First-principles data

When Ga27As26N [No. 1] is calculated with DFT (r2SCAN), the volume is 22.2 Å³ per atom.

When a random solid solution of Zn0.75Mg0.25GeAs2 [No. 122] is calculated with DFT (r2SCAN), the volume is 23.1 Å³ per atom.

We ran DFT (r2SCAN) on a random solid solution of Ti3Si0.214Ge0.786C2 [No. 194] and found that its volume is 12.2 Å³ per atom.

We ran r2SCAN+U on a random alloy of FeRhO3 [R-3c] and found that its volume is 10.4 Å³ per atom.

When GdScO3 [No. 194] is calculated with DFT (r2SCAN), the volume is 13.9 Å³ per atom. Experimentally, GdScO3 (Pnma) has a volume of 12.47 Å³/atom (diffraction).

When a random solid solution of Sc1.25Mn3.75Ge3 [No. 193] is calculated with DFT (r2SCAN), the volume is 16.1 Å³ per atom.

When a random solid solution of Sr2V0.25Sn0.75O4 [No. 139] is calculated with r2SCAN+U, the volume is 14.5 Å³ per atom.

When a random solid solution of GaN0.933P0.067 [No. 186] is calculated with DFT (r2SCAN), the volume is 11.9 Å³ per atom.

We ran DFT (r2SCAN) on HfZrAu2 [P4mm] and found that its volume is 19.6 Å³ per atom.

We ran r2SCAN+rVV10 on TlMgAsO4·6H2O [No. 31] and found that its volume is 9.6 Å³ per atom.

We ran DFT (r2SCAN) on a random solid solution of Zr1.333Nb4.667Ni16Ge7 [No. 225] and found that its volume is 12.8 Å³ per atom.

When Bi2SiO5 [Cmc21] is calculated with DFT (r2SCAN), the volume is 14.0 Å³ per atom.